Simulation summary

A15 SnZr3 / r2SCAN meta-GGA / cell volume per atom: 22.4 Å³ per atom [experimental value: volume = 22.31 Å³/atom (diffraction)]
YScAlN3 (P3m1), -2% biaxial strain in the (0001) plane / SevenNet-l3i5 (machine-learned potential) / cell volume per atom: 11.2 Å³ per atom
tetragonal YC2 / DFT (PBEsol) / cell volume per atom: 13.5 Å³ per atom [experimental value: volume = 13.95 Å³/atom (diffraction)]
trigonal ordered In0.5Sc0.5N (P3m1, no. 156) / PET-OMat-S (machine-learned potential) / cell volume per atom: 15.3 Å³ per atom
V (Im-3m), -0.75% biaxial strain in the (110) plane / optB88-vdW / cell volume per atom: 13.3 Å³ per atom [experimental value: unstrained V (Im-3m): volume = 13.83 Å³/atom (298 K, diffraction)]
L12 SnPt3, P = 2 GPa / r2SCAN meta-GGA / cell volume per atom: 16.2 Å³ per atom [experimental value: SnPt3 (Pm-3m) at ambient pressure: volume = 16.00 Å³/atom (diffraction)]
rock-salt LaSb (Fm-3m) / DFT (PBEsol) / cell volume per atom: 33.5 Å³ per atom [experimental value: volume = 34.35 Å³/atom (diffraction)]
InAl2P2Sb (I-4m2) / RPBE / cell volume per atom: 26.1 Å³ per atom
tetragonal Al2GaN3 (I-4m2, no. 119) / DFT (PBE) / cell volume per atom: 11.0 Å³ per atom
zinc-blende AlAs, uniaxial strain ε = +0.5% along [111] / GFN1-xTB (tight binding) / cell volume per atom: 21.8 Å³ per atom [experimental value: unstrained AlAs (F-43m): volume = 22.67 Å³/atom (diffraction)]
rock-salt SrTe / revPBE+D3(BJ) / cell volume per atom: 35.6 Å³ per atom
tetragonal ordered Ga0.5Al0.5P (P-4m2, no. 115) / DFT (PBEsol) / cell volume per atom: 20.3 Å³ per atom
wurtzite ZnO, biaxially strained by +2% in the (0001) plane / MACE-MPA-0 (machine-learned potential) / cell volume per atom: 12.7 Å³ per atom [experimental value: unstrained ZnO (P63mc): volume = 11.90 Å³/atom (298 K, diffraction)]
A15 AuTa3 / EAM (force field) / cell volume per atom: 18.9 Å³ per atom [experimental value: volume = 17.78 Å³/atom (diffraction)]
SrGaGeH (P3m1), +1.5% biaxial strain in the (0001) plane / DFT (PBEsol) / cell volume per atom: 18.9 Å³ per atom
hexagonal ordered Mg0.5Zn0.5O (P-6m2, no. 187), biaxially strained by -2% in the (0001) plane / optB88-vdW / cell volume per atom: 11.3 Å³ per atom
NbN (P-62m) / DFT (PBE) / cell volume per atom: 11.6 Å³ per atom [experimental value: NbN (Fm-3m): volume = 10.47 Å³/atom (diffraction)]
trigonal Zn2CdSe2Te (P3m1, no. 156) / DFT (PBE) / cell volume per atom: 27.4 Å³ per atom
tetragonal AlLiGe (P4/nmm, no. 129) / WC / cell volume per atom: 18.2 Å³ per atom [experimental value: AlLiGe (F-43m): volume = 17.81 Å³/atom (293 K, diffraction)]
rock-salt RbBr (Fm-3m) / DFT-LDA / cell volume per atom: 37.7 Å³ per atom [experimental value: volume = 40.65 Å³/atom (diffraction)]
rock-salt ZnS (Fm-3m, no. 225) / DFT-LDA / cell volume per atom: 15.3 Å³ per atom [experimental value: ZnS (8-layer polytype, P63mc): volume = 19.71 Å³/atom (diffraction)]
tetragonal ordered Sc0.75In0.25N (I4/mmm, no. 139) / DFT (PBE) / cell volume per atom: 11.8 Å³ per atom
trigonal La2Se3 (P-3m1, no. 164) / PET-OMAD-S (machine-learned potential) / cell volume per atom: 29.4 Å³ per atom
cubic AuMo3 (Fm-3m, no. 225) / DFT (PBE) / cell volume per atom: 16.4 Å³ per atom
α-GeTe (R3m, no. 160) / r2SCAN meta-GGA / cell volume per atom: 27.9 Å³ per atom [experimental value: GeTe (Fm-3m): volume = 26.81 Å³/atom (diffraction)]
trigonal ZrSiC2 (P3m1, no. 156) / TPSS / cell volume per atom: 13.4 Å³ per atom
tetragonal In2BP2As (I-4m2, no. 119) / PBE+D3 / cell volume per atom: 21.4 Å³ per atom
rhombohedral Sr2PI (R-3m, no. 166) / BLYP+D3(BJ) / cell volume per atom: 33.4 Å³ per atom
tetragonal MgLaBN (P4/nmm, no. 129) / PET-OMat-S (machine-learned potential) / cell volume per atom: 15.9 Å³ per atom
AgCd (Pm-3m), -1.2% uniaxial strain along [111] / PET-OMAD-S (machine-learned potential) / cell volume per atom: 18.0 Å³ per atom [experimental value: unstrained AgCd (Pm-3m): volume = 18.46 Å³/atom (diffraction)]
trigonal AlCu2Ag (P-3m1, no. 164) / PET-MAD-S 1.6 (machine-learned potential) / cell volume per atom: 13.9 Å³ per atom
tetragonal ordered Cd0.5Zn0.5S (P-4m2, no. 115), biaxially strained by -1.2% in the (001) plane / PBE+D3(BJ) / cell volume per atom: 22.4 Å³ per atom